Calculated properties

intermetallic ScRh2In (space group Fm-3m, cubic) by r2SCAN meta-GGA → crystallographic density Dx 9.30 g/cm³, formation energy with respect to competing phases -45 meV per atom, E_coh 5.25 eV atom⁻¹, DOS(EF) 0.16 per eV per atom
Hf2NF2 (space group P-3m1, trigonal) by r2SCAN+rVV10 → calculated bandgap energy 0.00 eV
KCuZrSe3 (potassium copper zirconium selenide) (space group Cmmm, orthorhombic) by HSE06 hybrid DFT → formation energy per atom -1.30 eV atom⁻¹
ordered CuTe0.5Se0.5 (space group P4mm, tetragonal) by r2SCAN+rVV10 → crystallographic density Dx 6.75 g/cm³, formation energy with respect to competing phases 18 meV per atom, E_coh 3.48 eV atom⁻¹, DOS(EF) 0.62 per eV per atom
Sr2ZnTeO6 (space group I4/m) by r2SCAN+rVV10 → formation energy per atom -2.31 eV atom⁻¹
rock-salt MnO (space group Fm-3m) by harmonic phonons (r2SCAN+U, with PBE+U's Born charges) → lowest q = 0 optical phonon wavenumber at the r2SCAN+U level (negative for an unstable mode) 240 cm^-1, highest zone-centre mode frequency from r²SCAN+U, neglecting LO–TO splitting 286 cm^-1, lowest phonon frequency at cell-doubling wave vectors (r2SCAN+U, negative if imaginary) 135 cm^-1, lowest phonon frequency ω_min in r2SCAN+U (negative if imaginary, otherwise set to 0) 0 cm^-1, maximum phonon frequency (r2SCAN+U) 537 cm^-1, centroid of the r2SCAN+U phonon DOS 267 cm^-1 [lab value: highest zone-centre phonon = 262.1 cm⁻¹ (rock salt, paramagnetic, 300 K, inelastic neutron scattering)]
AgScS2 (silver scandium sulfide) (space group R-3m, rhombohedral) by HSE06 hybrid DFT → calculated bandgap energy 2.50 eV
B2 ZnAg by r2SCAN meta-GGA → α²F-weighted log-average phonon energy from r2SCAN 9.1 meV, clean-limit London penetration depth (r2SCAN) 24 nm, intrinsic coherence length ξ0 from r²SCAN 10873 nm, twice the first moment of the Eliashberg function α²F(ω) in r2SCAN 58 meV²
TaO2F (space group Cc, monoclinic) by r2SCAN+rVV10 → magnetic moment per atom 0.00 μB per atom
intermetallic LuPdPtSn (space group F-43m, cubic) by r2SCAN meta-GGA → formation energy per atom -0.95 eV atom⁻¹
Ti3SnC (titanium tin carbide) (space group Pm-3m, cubic) by r2SCAN meta-GGA → largest site-resolved magnetic moment 0.43 μB, Js 0.00 T, magnitude of the spin polarization at the Fermi level 0.0 %, lowest energy among non-FM spin configurations, referenced to FM -13 meV per magnetic atom
SrInGaTe4 (space group I222) by HSE06 hybrid DFT → calculated bandgap energy 1.23 eV